{"formula": "cobalt digermanide", "sg": "Cmce, No. 64", "case": "-1.5% equibiaxial strain in (001)", "xc": "DFT (PBEsol)", "atomic volume [Å³ per atom]": 13.7}
{"formula": "Ga₂At₃", "sg": "I4₁/amd, No. 141", "xc": "DFT (LDA)", "atomic volume [Å³ per atom]": 34.7}
{"formula": "Ge₂Si₅C", "sg": "Pmm2, No. 25", "xc": "DFT (PBEsol)", "atomic volume [Å³ per atom]": 17.9}
{"formula": "CsYCdI6", "sg": "P312", "xc": "PBE0-1/3", "atomic volume [Å³ per atom]": 50.9}
{"formula": "Hf2InB2", "sg": "Cmmm", "xc": "r2SCAN-L", "atomic volume [Å³ per atom]": 14.9}
{"formula": "Sr₂AuAg", "sg": "P4/mmm, No. 123", "xc": "DFT (LDA)", "atomic volume [Å³ per atom]": 26.1}
{"formula": "AgTlI₂", "sg": "I4/mcm, No. 140", "case": "at 4 gigapascals", "xc": "optPBE-vdW", "atomic volume [Å³ per atom]": 30.7, "expt.": "AgTlI2 (I4/mcm) at ambient pressure: volume 33.30 Å³/atom (diffraction)"}
{"formula": "Mg3RuNi2In3", "sg": "P-62m", "xc": "MACE-MPA-0 (machine-learned potential)", "atomic volume [Å³ per atom]": 17.8}